Within SevenNet-l3i5 (machine-learned potential), Ag2 Al3 Co2 in Cm is found to have a volume of 15 Å³ per atom. The (0001) surface of Co3 Si1 in P6<sub>3</sub>/mmc (3.9 Å thick film) was studied in GGA-PBEsol, where its surface energy equals 2.5 J/m². The (0001) surface of alpha-quartz GeO<sub>2</sub> in P3<sub>2</sub>21 (5.8 Å thick film) was studied in PBE+D3(BJ) (remark: doubtful: it includes the strain energy of another functional's geometry), where its surface energy equals 1.7 J/m². HfSi2N4 in Cc was studied in rev-vdW-DF2, where its calculated widest gap near the Fermi level equals 1.864 eV and its calculated gap between filled and empty levels equals 1.864 eV. Within GGA-PBE, the (010) surface of Ge1 Ni1 Pt1 Si1 in Pmc2<sub>1</sub> (6.0 Å thick film) is found to have a work function of 4.7 eV. Cu incorporated on the Hg sublattice in wurtzite HgS (1-in-18 replacement) was studied in GGA-PBE, where its substitution energy equals 0.3 eV. Hf5 Sc1 in P-62m was studied in GGA-PBEsol, where its density of states within about 0.4 eV of the Fermi level equals 0.830 states/eV per atom. The (11-20) surface of AgInTe2 in R3m (6.9 Å film) was studied in PW91, where its ionization potential equals 5.0 eV. Within HSE06, the (010) surface of ScAlN2 in Pna21 (13.7 Å film) is found to have a calculated smallest direct gap of 3.670 eV. A neutral native O interstitial in F2 Fe2 O8 S1 Te1 in C2 (28 atoms/cell) was studied in GGA-PBE, where its net spin moment of the cell equals 0.000 μB and its largest spin moment on one atom equals 4.117 μB. Within GGA-PBEsol, the (11-20) surface of Fe1 Ni1 in R-3m (4.9 Å thick film) is found to have a net magnetic moment of 1.7 μB per atom. Within r²SCAN+SOC, the (10-10) surface of N2 Ta1 Ti1 in P-3m1 (10.2 Å thick film) is found to have a calculated band gap of 0.0 eV. Within GGA-PBEsol, Zr incorporated on the Sr sublattice in Ag2 Sr1 in Imma (1-in-8 replacement) is found to have a density of states within about 0.4 eV of the Fermi level of 0.556 states/eV per atom. Within r²SCAN, Fe3 Ni1 Si2 in Amm2 is found to have a net magnetic moment of 1.1 μB per atom. A neutral O vacancy (next to 2 Ge and 1 Ti) in Ge2 O8 Sn1 Ti1 in Cmmm (vs. pure elements, 24 atoms/cell) was studied in GGA-PBEsol, where its formation energy equals 4.4 eV. Within LDA, TaNbWC3 in I4mm is found to have a density of states within about 0.2 eV of the Fermi level of 0.378 states/eV per atom. Within HSE06@PBE, As2 Ga3 P1 in P3m1 (biaxially strained by -0.75% in the (0001) plane ({111} in cubic notation)) is found to have a calculated widest gap near the Fermi level of 1.386 eV and a calculated gap between filled and empty levels of 1.386 eV. Within GGA-PBE, a (0001) slab of Nb1 Si2 (t ≈ 9 Å, outermost Nb atoms replaced with Mo) is found to have a density of states within about 0.2 eV of the Fermi level of 0.642 states/eV per atom. Within GGA-PBE, a neutral Si vacancy in beta-Si<sub>3</sub>N<sub>4</sub> (28 atoms/cell) (remark: doubtful) is found to have a net spin moment of the cell of 3.999 μB and a largest spin moment on one atom of 0.620 μB. Be2 Br1 Cl3 in Cm was studied in r²SCAN+D3(BJ), where its hole mass (harmonic mean over directions) equals 3.537 m_e and its energy of mixing from BeCl2 and BeBr2 in the Ibam structure equals 2.467 meV/atom. Within PBE+D3, neutral interstitial O in Cu2 Zn1 in I4/mmm (27 atoms/cell) is found to have a density of states within about 0.4 eV of the Fermi level of 0.262 states/eV per atom. Ge1 Sb2 Te4 in R-3m was studied in r²SCAN+SOC, where its density of states within about 0.4 eV of the Fermi level equals 0.432 states/eV per atom. Within LDA (VWN), a (010) slab of Nb1 Ta1 (~14 Å thick ({110} of the parent cubic lattice)) is found to have a calculated band gap of 0.0 eV. Within PET-OMat-S (machine-learned potential), a neutral Ir vacancy in Ir1 La1 Si3 in I4mm (vs. pure elements, 25 atoms/cell) is found to have a formation energy of 3.9 eV. A neutral Cr vacancy in spinel ZnCr<sub>2</sub>Se<sub>4</sub> (28 atoms/cell) was studied in r²SCAN, where its net spin moment of the cell equals 18.01 μB and its largest spin moment on one atom equals 3.125 μB. Within HSE06@PBE, matlockite-type SrFCl is found to have a calculated band gap of 7.3 eV. Measurements on In0.5Ga0.5N (alloy, wurtzite, P63mc) find a band gap of 1.75 eV (film, 295 K, optical absorption). Within LDA, Ga1 In1 N2 in Pmn2<sub>1</sub> is found to have a calculated band gap of 0.6 eV. A (11-20) slab of Hf1 Se1 (t ≈ 9 Å, outermost Se atoms replaced with Te) was studied in r²SCAN+SOC, where its density of states within about 0.2 eV of the Fermi level equals 0.497 states/eV per atom. FeSi-type PtAl was studied in GGA-PBE (remark: doubtful), where its density of states within about 0.2 eV of the Fermi level equals 0.182 states/eV per atom. Within PBE+rVV10L, a two-dimensional structure of 1T-HfSe<sub>2</sub> in P-3m1 (number of layers: 2) is found to have an electron affinity of 5.1 eV. CrNiTe2 in Imm2 was studied in GGA-PBEsol (remark: doubtful: it includes the strain energy of another functional's geometry), where its formation energy equals 0.0 eV per atom. A two-dimensional structure of Cd1 Cl4 Zn1 in C2/m (number of layers: 2) was studied in PBE+D3(BJ), where its electron affinity equals 3.9 eV.